First-principles data

Crystal; Space group; Case; Theory; Volume [Å³/atom]; measured
silver aluminum sulfide; #115; at 1 GPa; BEEF-vdW; 21.6; AgAlS2 (P3m1) at ambient pressure: volume 18.14 Å³/atom (diffraction)